Calculated properties

Fe<sub>3</sub>Li (Pm-3m) by LDA -> elastic stiffness constant C<sub>12</sub> 162.7 GPa, elastic stiffness constant C<sub>44</sub> 127.3 GPa, maximum local spin moment 1.731 μB, Poisson's ratio (Voigt–Reuss–Hill average) 0.342
alpha-Fe by PBEsol -> elastic stiffness constant C<sub>12</sub> 175.9 GPa, elastic stiffness constant C<sub>44</sub> 125.4 GPa, maximum local spin moment 2.101 μB, Poisson's ratio (Voigt–Reuss–Hill average) 0.303, longitudinal wave speed c<sub>L</sub> in a polycrystal 6.525 km s⁻¹, S-wave velocity of the polycrystalline material 3.469 km s⁻¹; vs measured: C12 = 146.5 GPa (bcc, extrapolated to 0 K), C44 = 116 GPa (α (ferrite), single crystal), ordered moment = 2.2 μB (for Fe, polarized neutron diffraction), Poisson's ratio = 0.28 (welded), longitudinal speed of sound = 6.064 km/s (298 K), transverse speed of sound = 3240 m/s (293 K)
AgAlCoRu (F-43m) by PBE -> elastic stiffness constant C<sub>12</sub> 153.8 GPa, elastic stiffness constant C<sub>44</sub> 81.78 GPa, maximum local spin moment 1.371 μB, isotropically averaged Drude plasma energy 4.450 eV, directionally averaged resistivity–mean free path product 9.570 10⁻¹⁶ Ω m², Poisson's ratio (Voigt–Reuss–Hill average) 0.379
Ni by optB86b-vdW -> elastic stiffness constant C<sub>12</sub> 172.1 GPa, elastic stiffness constant C<sub>44</sub> 134.8 GPa, maximum local spin moment 0.614 μB; vs measured: C12 = 153 GPa (298 K), C44 = 123.5 GPa (fcc, single crystal, 300 K, adiabatic), ordered moment = 0.6 μB (fcc, for Ni, 0 K, neutron diffraction)
Heusler Co<sub>2</sub>GaMn (Fm-3m) by r2SCAN -> elastic stiffness constant C<sub>12</sub> 153.3 GPa, elastic stiffness constant C<sub>44</sub> 157.8 GPa, maximum local spin moment 2.945 μB, Poisson's ratio (Voigt–Reuss–Hill average) 0.271, longitudinal wave speed c<sub>L</sub> in a polycrystal 6.065 km s⁻¹, S-wave velocity of the polycrystalline material 3.398 km s⁻¹; vs measured: ordered moment = 3 μB (L21, for Mn)
Cu3Au-type MnZn<sub>3</sub>, on the lattice of TiZn3 by PBEsol -> elastic stiffness constant C<sub>12</sub> 49.66 GPa, elastic stiffness constant C<sub>44</sub> 55.01 GPa, maximum local spin moment 3.044 μB, Poisson's ratio (Voigt–Reuss–Hill average) 0.258, longitudinal wave speed c<sub>L</sub> in a polycrystal 3.899 km s⁻¹, S-wave velocity of the polycrystalline material 2.226 km s⁻¹; vs measured: unstrained MnZn3 (α): ordered moment = 2.5 μB (for Mn, neutron diffraction)
PdNi (P-6m2) by PBEsol -> elastic stiffness constant C<sub>12</sub> 161.6 GPa, elastic stiffness constant C<sub>13</sub> 152.2 GPa, elastic stiffness constant C<sub>33</sub> 323.4 GPa, elastic stiffness constant C<sub>44</sub> 53.20 GPa, maximum local spin moment 0.807 μB, isotropically averaged Drude plasma energy 6.027 eV
NiSiV (F-43m) by PBE -> elastic stiffness constant C<sub>12</sub> 129.9 GPa, elastic stiffness constant C<sub>44</sub> 86.01 GPa, maximum local spin moment 0.807 μB, Poisson's ratio (Voigt–Reuss–Hill average) 0.311, longitudinal wave speed c<sub>L</sub> in a polycrystal 6.895 km s⁻¹, S-wave velocity of the polycrystalline material 3.613 km s⁻¹
Mn (Im-3m) by PBE (remark: not the ground state) -> elastic stiffness constant C<sub>12</sub> 241.7 GPa, elastic stiffness constant C<sub>44</sub> 144.3 GPa, maximum local spin moment 0.865 μB, Poisson's ratio (Voigt–Reuss–Hill average) 0.401; vs measured: Mn (α, complex cubic, I-43m): Poisson's ratio = 0.24; Mn (γ): ordered moment = 2.3 μB (for Mn, antiferromagnetic state)
β-Co by r2SCAN -> elastic stiffness constant C<sub>12</sub> 170.9 GPa, elastic stiffness constant C<sub>44</sub> 164.6 GPa, maximum local spin moment 1.969 μB, Poisson's ratio (Voigt–Reuss–Hill average) 0.281, longitudinal wave speed c<sub>L</sub> in a polycrystal 6.224 km s⁻¹, S-wave velocity of the polycrystalline material 3.432 km s⁻¹; vs measured: C12 = 160 GPa (298 K), C44 = 92 GPa (298 K), Poisson's ratio = 0.337 (β (fcc), 298 K); Co (P63/mmc): transverse speed of sound = 3.04 km/s; Co (cubic close-packed (fcc), nanocrystalline, Fm-3m): ordered moment = 1.8 μB (film, 21.6 nm, for Co, 300 K, SQUID magnetometry); Co (hcp, P63/mmc): longitudinal speed of sound = 5798 m/s (polycrystal)
L12 MnPt3 (Pm-3m) by r²SCAN+rVV10 -> elastic stiffness constant C<sub>12</sub> 190.5 GPa, elastic stiffness constant C<sub>44</sub> 126.9 GPa, maximum local spin moment 4.030 μB, Poisson's ratio (Voigt–Reuss–Hill average) 0.314, longitudinal wave speed c<sub>L</sub> in a polycrystal 4.569 km s⁻¹, S-wave velocity of the polycrystalline material 2.378 km s⁻¹; vs measured: ordered moment = 3.64 μB (Cu3Au type, for Mn)
TiMoCo2 (Fm-3m) by PBE -> elastic stiffness constant C<sub>12</sub> 166.8 GPa, elastic stiffness constant C<sub>44</sub> 91.32 GPa, maximum local spin moment 1.440 μB, Poisson's ratio (Voigt–Reuss–Hill average) 0.343, longitudinal wave speed c<sub>L</sub> in a polycrystal 5.996 km s⁻¹, S-wave velocity of the polycrystalline material 2.931 km s⁻¹
CsCl-type CuTi, on the lattice of TiRu by PBE -> elastic stiffness constant C<sub>12</sub> 114.9 GPa, elastic stiffness constant C<sub>44</sub> 68.30 GPa, maximum local spin moment 0.609 μB
L12 FePt<sub>3</sub> by PBE (remark: not the ground state) -> elastic stiffness constant C<sub>12</sub> 185.8 GPa, elastic stiffness constant C<sub>44</sub> 100.2 GPa, maximum local spin moment 3.312 μB, Poisson's ratio (Voigt–Reuss–Hill average) 0.339, longitudinal wave speed c<sub>L</sub> in a polycrystal 4.335 km s⁻¹, S-wave velocity of the polycrystalline material 2.140 km s⁻¹; vs measured: ordered moment = 3.3 μB (Cu3Au type, for Fe, 0 K, saturation moment)
L12 FeNi<sub>3</sub> by PBE -> elastic stiffness constant C<sub>12</sub> 154.2 GPa, elastic stiffness constant C<sub>44</sub> 128.7 GPa, maximum local spin moment 2.895 μB, Poisson's ratio (Voigt–Reuss–Hill average) 0.290, longitudinal wave speed c<sub>L</sub> in a polycrystal 6.091 km s⁻¹, S-wave velocity of the polycrystalline material 3.313 km s⁻¹; vs measured: C12 = 148 GPa (298 K), C44 = 124 GPa (298 K), ordered moment = 3.1 μB (single crystal, for Fe, 300 K, atomically ordered, neutron scattering)
full-Heusler Co2ZrGa (Fm-3m) by r2SCAN -> elastic stiffness constant C<sub>12</sub> 126.9 GPa, elastic stiffness constant C<sub>44</sub> 91.22 GPa, maximum local spin moment 0.771 μB, Poisson's ratio (Voigt–Reuss–Hill average) 0.297, longitudinal wave speed c<sub>L</sub> in a polycrystal 5.752 km s⁻¹, S-wave velocity of the polycrystalline material 3.093 km s⁻¹
face-centered cubic Ru by PBEsol (remark: doubtful) -> elastic stiffness constant C<sub>12</sub> 253.4 GPa
L21 MnNi<sub>2</sub>Si by PBE -> elastic stiffness constant C<sub>12</sub> 179.0 GPa, elastic stiffness constant C<sub>44</sub> 68.52 GPa, maximum local spin moment 3.316 μB, Poisson's ratio (Voigt–Reuss–Hill average) 0.436
infinite-layer CaFeO<sub>2</sub> (P4/mmm) by WC -> elastic stiffness constant C<sub>12</sub> 98.11 GPa, elastic stiffness constant C<sub>13</sub> 51.05 GPa, elastic stiffness constant C<sub>33</sub> 171.9 GPa, elastic stiffness constant C<sub>44</sub> 59.52 GPa, maximum local spin moment 2.873 μB, Poisson's ratio (Voigt–Reuss–Hill average) 0.226
MoNiSi (F-43m), on the lattice of NbNiSi by PBEsol -> elastic stiffness constant C<sub>12</sub> 139.9 GPa, elastic stiffness constant C<sub>44</sub> 47.14 GPa, maximum local spin moment 0.823 μB, Poisson's ratio (Voigt–Reuss–Hill average) 0.380, longitudinal wave speed c<sub>L</sub> in a polycrystal 5.702 km s⁻¹, S-wave velocity of the polycrystalline material 2.512 km s⁻¹
cubic HfO<sub>2</sub> by LDA (remark: doubtful) -> elastic stiffness constant C<sub>12</sub> 123.0 GPa
B2 CoFe by PBEsol -> elastic stiffness constant C<sub>12</sub> 177.1 GPa, elastic stiffness constant C<sub>44</sub> 143.3 GPa, maximum local spin moment 2.715 μB, Poisson's ratio (Voigt–Reuss–Hill average) 0.301, longitudinal wave speed c<sub>L</sub> in a polycrystal 6.311 km s⁻¹, S-wave velocity of the polycrystalline material 3.368 km s⁻¹; vs measured: ordered moment = 2.9 μB (for Fe)
L12 Fe3Pt (Pm-3m) by PBEsol -> elastic stiffness constant C<sub>12</sub> 181.9 GPa, elastic stiffness constant C<sub>44</sub> 100.4 GPa, maximum local spin moment 2.689 μB; vs measured: ordered moment = 2.7 μB (Cu3Au type, for Fe, 4.2 K, atomically ordered)
B2 FeV by r2SCAN (remark: doubtful) -> elastic stiffness constant C<sub>12</sub> 51.02 GPa, elastic stiffness constant C<sub>44</sub> 99.17 GPa, maximum local spin moment 2.379 μB; vs measured: ordered moment = 1.14 μB (CsCl type, ordered, for Fe, approximate, derived from sublattice moments of 80% ordered sample)
HfMn (P-6m2) by PBE (remark: not the ground state) -> elastic stiffness constant C<sub>12</sub> 89.19 GPa, elastic stiffness constant C<sub>13</sub> 60.45 GPa, elastic stiffness constant C<sub>33</sub> 164.8 GPa, elastic stiffness constant C<sub>44</sub> 30.33 GPa, maximum local spin moment 3.195 μB, Poisson's ratio (Voigt–Reuss–Hill average) 0.358
L12 Ni3Mn (Pm-3m) by PBEsol -> elastic stiffness constant C<sub>12</sub> 159.3 GPa, elastic stiffness constant C<sub>44</sub> 147.7 GPa, maximum local spin moment 3.060 μB, Poisson's ratio (Voigt–Reuss–Hill average) 0.277, longitudinal wave speed c<sub>L</sub> in a polycrystal 6.216 km s⁻¹, S-wave velocity of the polycrystalline material 3.453 km s⁻¹; vs measured: ordered moment = 3.5 μB (for Mn, roughly)
fluorite O<sub>2</sub>Ti (Fm-3m) by PBE (remark: doubtful) -> elastic stiffness constant C<sub>12</sub> 75.89 GPa, Poisson's ratio (Voigt–Reuss–Hill average) 0.350; vs measured: O2Ti (rutile, P42/mnm): Poisson's ratio = 0.277 (single crystal, 298 K, Hill average from single-crystal constants, ultrasonic pulse)
gamma-Ge<sub>3</sub>N<sub>4</sub> by PBEsol (remark: doubtful) -> elastic stiffness constant C<sub>12</sub> 162.4 GPa
B2 CoTi by PBE -> elastic stiffness constant C<sub>12</sub> 117.9 GPa, elastic stiffness constant C<sub>44</sub> 66.90 GPa, maximum local spin moment 0.948 μB, Poisson's ratio (Voigt–Reuss–Hill average) 0.319, longitudinal wave speed c<sub>L</sub> in a polycrystal 6.144 km s⁻¹, S-wave velocity of the polycrystalline material 3.169 km s⁻¹; vs measured: C12 = 129 GPa (rectangular parallelepiped resonance), C44 = 68 GPa (rectangular parallelepiped resonance)
Al<sub>2</sub>CoNi (Fm-3m) by r2SCAN -> elastic stiffness constant C<sub>12</sub> 120.9 GPa, elastic stiffness constant C<sub>44</sub> 145.0 GPa, maximum local spin moment 1.066 μB, Poisson's ratio (Voigt–Reuss–Hill average) 0.231, longitudinal wave speed c<sub>L</sub> in a polycrystal 7.302 km s⁻¹, S-wave velocity of the polycrystalline material 4.316 km s⁻¹
Al<sub>2</sub>CoPt (Fm-3m) by optB88-vdW -> elastic stiffness constant C<sub>12</sub> 146.7 GPa, elastic stiffness constant C<sub>44</sub> 96.77 GPa, maximum local spin moment 0.948 μB, Poisson's ratio (Voigt–Reuss–Hill average) 0.324, longitudinal wave speed c<sub>L</sub> in a polycrystal 5.293 km s⁻¹, S-wave velocity of the polycrystalline material 2.703 km s⁻¹
rock-salt CrN (Fm-3m) by PBEsol (remark: not the ground state) -> elastic stiffness constant C<sub>12</sub> 105.8 GPa, elastic stiffness constant C<sub>44</sub> 68.91 GPa, maximum local spin moment 1.737 μB, Poisson's ratio (Voigt–Reuss–Hill average) 0.303, longitudinal wave speed c<sub>L</sub> in a polycrystal 7.363 km s⁻¹, S-wave velocity of the polycrystalline material 3.917 km s⁻¹; vs measured: ordered moment = 2.4 μB (for Cr, in the orthorhombic phase below the Néel point, by neutron diffraction); CrN (Fm-3m): Poisson's ratio = 0.22 (film)